First-principles data

1. Mg5HgO6 in C2/m: hybrid DFT (HSE06) computed smallest direct gap 3.447 eV, shear modulus (Hill average) 84.36 GPa, Young's modulus (Hill average) 214.8 GPa, Poisson's ratio (Hill average) 0.273, longitudinal speed of sound in a polycrystal 6.909 km/s, transverse speed of sound in a polycrystal 3.861 km/s
2. Mg2SiO4 in Fd-3m: GAM computed smallest direct gap 4.926 eV [measured: Mg2SiO4 (forsterite, Pnma): band gap = 8.7 eV (300 K, normal-incidence specular reflectance)]
3. N in P63/mmc, +4.5% uniaxial strain along [11-20]: HSE06+D3 computed smallest direct gap 9.263 eV, energy relative to the unstrained cell 0.121 meV/atom, uniaxial stress, positive in tension 0.123 GPa [measured: N2 (Pa-3): optical gap = 8.5 eV (film, 6 K, VUV absorption)]
4. SrH2CdO2Cl2 in P3m1: TPSS computed smallest direct gap 3.456 eV
5. InAl3As2Sb2 in R3m, (0001) in-plane biaxial strain of +3%, no out-of-plane cell relaxation: r²SCAN+SOC computed smallest direct gap 0.447 eV
6. LaCoH6 in R-3m: r²SCAN0 computed smallest direct gap 4.486 eV
7. MgZrIrIn in F-43m: DFT (r2SCAN) computed smallest direct gap 1.526 eV
8. CdGePSb in I212121: hybrid DFT (HSE06) computed smallest direct gap 0.546 eV, hole mass (harmonic mean over directions) 0.106 m_e
9. AlBAs2 in R3m, at a pressure of 15 GPa: TASK computed smallest direct gap 1.479 eV
10. Na2LaO6I in R-3, (11-20) in-plane biaxial strain of +2%, no out-of-plane cell relaxation: DD-PBE0 computed smallest direct gap 5.688 eV
11. scheelite-type calcium molybdenum oxide in I4_1/a, +2% strain along the [001] axis, no transverse cell relaxation: hybrid DFT (HSE06) computed smallest direct gap 4.904 eV [measured: unstrained CaMoO4 (tetragonal scheelite, I41/a): band gap = 4.5 eV (single crystal, optical absorption)]
12. Ra2ZnWO6 in Fm-3m: DFT (PBEsol) computed smallest direct gap 3.091 eV
13. GeSiC2 in P-4m2, +3% biaxial strain in the (001) plane, other dimensions held: hybrid DFT (HSE06) computed smallest direct gap 2.565 eV
14. AsNO in I2_12_12_1: hybrid DFT (HSE06) computed smallest direct gap 4.634 eV
15. Ba4SrTe5 in R-3m: r²SCAN+D3(BJ) computed smallest direct gap 2.389 eV
16. Sc6InAlN8 in R3m: hybrid DFT (HSE06) computed smallest direct gap 2.274 eV
17. CGe2Si5 in I-42m, strained +1.5% in shear between [110] and [001]: DFT (r2SCAN) computed smallest direct gap 0.516 eV
18. Ba3Ga4O9 in R-3m: hybrid DFT (HSE06) computed smallest direct gap 3.852 eV
19. Sc2O2ClI in P4mm: MS2 computed smallest direct gap 3.008 eV
20. SrBi2In2O7 in R32: DD-r²SCANH computed smallest direct gap 5.460 eV
21. w-BN in P63mc: DFT (PBEsol) computed smallest direct gap 8.199 eV [measured: BN (hexagonal (h-BN), P63/mmc): smallest direct gap = 6.4 eV (film, 300 K, photocurrent spectroscopy)]
22. BaBi in P-62m: DFT (r2SCAN) (remark: doubtful: the gap is so narrow that the bands may be crossed or inverted) computed smallest direct gap 0.565 eV
23. AsN2F5 in Immm: DFT (LDA) computed smallest direct gap 4.392 eV
24. KGaSnS4 in I-4, +1.5% biaxial strain in the (001) plane, other dimensions held: rev-vdW-DF2 computed smallest direct gap 2.203 eV [measured: unstrained KGaSnS4 (cubic, Pa-3): band gap = 2.1 eV]
25. CsRbSn2O3 in R-3m, (10-10) in-plane biaxial strain of -2.4%, no out-of-plane cell relaxation: HISS computed smallest direct gap 1.847 eV, energy relative to the unstrained cell 6.167 meV/atom, mean in-plane stress, positive in tension -1.768 GPa
26. RbKZnSn in P2_1/m, +3.6% (001) biaxial strain: hybrid DFT (HSE06) (remark: doubtful: the k-points may have missed a band edge, or a crossing of bands) computed smallest direct gap 1.003 eV
27. ZrSe2 in R-3m: HSEsol computed smallest direct gap 1.788 eV [measured: ZrSe2 (P-3m1): smallest direct gap = 1.61 eV]
28. In5Al3As8 in R3m: hybrid DFT (HSE06) computed smallest direct gap 0.937 eV
29. NaSrP in F-43m: DFT (PBEsol) computed smallest direct gap 1.809 eV
30. PbZn3S4 in P-43m: hybrid DFT (HSE06) computed smallest direct gap 2.587 eV
31. HgCd3S4 in R3m: DFT (PBEsol) computed smallest direct gap 0.440 eV
32. NiAs-type MgSe in P63/mmc, +2% biaxial strain in the (0001) plane: vdW-DF-C09 computed smallest direct gap 2.140 eV [measured: unstrained MgSe (zinc blende, F-43m): band gap = 4.05 eV (300 K)]